rVV10 gives Sn2Te3 (space group No. 166) an atomic volume of 33.3 Å^3/atom.
r²SCAN gives Sc3Pt2Ga3 (space group P-62m) an atomic volume of 18.2 Å^3/atom.
MACE-MPA-0 (machine-learned potential) gives LiAg3Bi4Zr2O8Se4 (space group C222) an atomic volume of 16.6 Å^3/atom.
PET-OMat-S (machine-learned potential) gives Zr6MoAg (space group C2/m) an atomic volume of 21.3 Å^3/atom.
r²SCAN gives TaWMo2P4 (space group No. 156) an atomic volume of 14.8 Å^3/atom.
optB88-vdW gives Ta2TiCr3P3 (space group No. 38) an atomic volume of 13.2 Å^3/atom.
r²SCAN predicts that Cu8Ti2Pt (space group No. 12) has an atomic volume of 12.8 Å^3/atom.
PET-OMAD-S (machine-learned potential) gives MgIn2 (space group No. 189) an atomic volume of 23.9 Å^3/atom.
In experiments on LaS2 (Pnma), the volume is 22.93 Å³/atom (diffraction). r²SCAN gives orthorhombic LaS2 an atomic volume of 23.3 Å^3/atom.
r²SCAN gives GaMgBi2 (space group No. 123) an atomic volume of 26.3 Å^3/atom.
Measurements on CaZnSn (P63mc) find a volume of 23.86 Å³/atom (diffraction). PBEsol gives CaZnSn (space group No. 36) an atomic volume of 22.9 Å^3/atom.
rVV10 gives MgV2Cl6 (space group No. 12) (remark: not the ground state) an atomic volume of 21.9 Å^3/atom.